{"formula": "monoclinic ordered In0.2Ga0.4Al0.4As", "sg": "Cm", "case": "+1% biaxial strain in the (001) plane", "xc": "DFT-r2SCAN", "directionally averaged hole effective mass (harmonic mean) [m_0]": 0.174, "E_strain [meV/atom]": 1.844, "mean in-plane stress (negative in compression) [GPa]": 1.264}
{"formula": "Janus SnSSe", "sg": "P3m1", "xc": "MS2", "average electron effective mass [m_0]": 0.34}
{"formula": "tetragonal Ga2AsBi", "sg": "P-4m2", "case": "-2.25% biaxial strain in the (110) plane, other dimensions held", "xc": "SevenNet-0 (machine-learned potential)", "lowest ω_opt(Γ) (< 0 if imaginary) [cm^-1]": 56.05}
{"formula": "Li3LaBi2", "sg": "P-3m1", "case": "+1% biaxial strain in the (0001) plane", "xc": "r²SCAN+D3(BJ)-ATM", "cell volume per atom [Å3/atom]": 24.4, "observed": "unstrained Li3LaBi2 (P-3m1): volume = 24.06 Å³/atom (200 K, diffraction)"}
{"formula": "monoclinic ScInYGaN4", "sg": "P2/m", "xc": "revPBE", "calculated minimum direct energy gap [eV]": 0.340}
{"formula": "tetragonal Fe2CoNi5", "sg": "P4/mmm", "xc": "PET-OMat-S (machine-learned potential)", "remark": "without LO-TO splitting", "highest Γ-point phonon frequency [cm^-1]": 279}
{"formula": "hexagonal BeIn2P2S", "sg": "P-6m2", "xc": "DFT-r2SCAN", "directionally averaged hole effective mass (harmonic mean) [m_0]": 0.369}
{"formula": "Na3AgH4O4", "sg": "Cm", "case": "-1.5% uniaxial strain along [010]", "xc": "DFT-PBEsol", "cell volume per atom [Å3/atom]": 10.3}
{"formula": "rhombohedral ordered In0.5Al0.5N", "sg": "R-3m", "xc": "GW (G0W0@PBE)", "calculated band gap [eV]": 2.59, "observed": "In0.5Al0.5N (alloy, wurtzite, P63mc): optical gap = 2.56 eV (film, sputtered on sapphire, degenerate n-type 10^20-10^21 cm-3, Burstein-Moss shifted)"}
{"formula": "W3MoSe8", "sg": "Imm2", "case": "-1.5% biaxial strain in the (010) plane", "xc": "PBE+D3(BJ)", "calculated minimum direct energy gap [eV]": 1.095}
{"formula": "orthorhombic W2MoN3", "sg": "Amm2", "case": "+2% biaxial strain in the (001) plane", "xc": "DFT-PBEsol", "cell volume per atom [Å3/atom]": 10.3}
{"formula": "hexagonal Zr3Si3N8", "sg": "P-6", "case": "on the lattice of Ti3Si3N8", "xc": "DFT-HSE06", "calculated minimum direct energy gap [eV]": 2.324}